DFT results

Mo₂TaTi [Pmmm] by MS-PBEl -> average volume per atom 16 Å3/atom
CdZn5S4Se2 [P3m1], +6.75% shear strain between [0001] and [11-20] by DD-PBE0 -> computed smallest direct gap 2.573 eV
brookite titanium dioxide [Pbca] by GGA-PBEsol (remark: without LO-TO splitting) -> maximum zone-center phonon frequency (no LO-TO splitting) 844 1/cm [observed: TiO2 (P42/mnm): highest zone-centre phonon = 828 cm⁻¹ (300 K, polarised Raman)]
VSn2S3Se3 [R3] by LDA (remark: doubtful: it includes the strain energy of another functional's geometry) -> enthalpy of formation -0.5 eV per atom
AgPdY₂ [Amm2] by PET-OMat-S (machine-learned potential) -> modulus of rigidity (Hill average) 21.97 GPa, Young's modulus (Voigt–Reuss–Hill average) 59.91 GPa, VRH Poisson's ratio 0.363, longitudinal sound velocity v_l (polycrystalline) 3.865 km/s, shear sound speed (polycrystalline) 1.790 km/s, Θ_D (elastic) 208.8 K
CuInSTe [I212121] by GGA-PBEsol -> modulus of rigidity (Hill average) 22.32 GPa, Young's modulus (Voigt–Reuss–Hill average) 59.68 GPa, VRH Poisson's ratio 0.337, longitudinal sound velocity v_l (polycrystalline) 4.016 km/s, shear sound speed (polycrystalline) 1.990 km/s, Θ_D (elastic) 227.7 K
Li2MnSnSe4 [I-4] by BLYP (remark: doubtful: it includes the strain energy of another functional's geometry) -> enthalpy of formation -0.8 eV per atom
Sc₂AsSe [P4/mmm] by GGA-PBEsol -> lowest ω_opt(Γ) (< 0 if imaginary) 95.33 1/cm, phonon resistivity ρ_ph perpendicular to c at room temperature 20.35 μΩ-cm, c-axis electron-phonon resistivity at room temperature 17.71 μΩ-cm, electron-phonon interaction constant lambda 0.306, electronic MFP λ_e (T = 300 K) 7.967 nm
Ti2PdSi2 [Immm] by r²SCAN -> density ρ 5.750 g/cc, average nearest-neighbor distance 2.466 Å, length of lattice vector a 3.760 Å, unit-cell edge length b 5.235 Å, lattice constant c 7.579 Å, average of the 15 shortest interatomic distances from the Ti site 2.956 Å
LaCu2Zn2 [I4/mmm], +3% biaxial strain in the (110) plane by AM05 -> average volume per atom 18 Å3/atom
RuAl [P4/mmm] by r²SCAN -> mean density of states in a window of roughly ±0.4 eV centred on E_F 0.724 states/eV per atom, modulus of rigidity (Hill average) 118.6 GPa, Young's modulus (Voigt–Reuss–Hill average) 302.1 GPa, Γ-point frequency of the computational cell's topmost phonon branch 362.4 1/cm, VRH Poisson's ratio 0.274, longitudinal sound velocity v_l (polycrystalline) 6.895 km/s [observed: RuAl (Pm-3m): shear modulus = 106 GPa (polycrystal, experimental column of Table 8), Young's modulus = 271 GPa (polycrystal, experimental column of Table 8), Poisson's ratio = 0.28 (polycrystal, experimental column of Table 8)]
Zn₂Cd₂Se₃Te [Cm] by LDA -> computed VBM–CBM gap 0.5 eV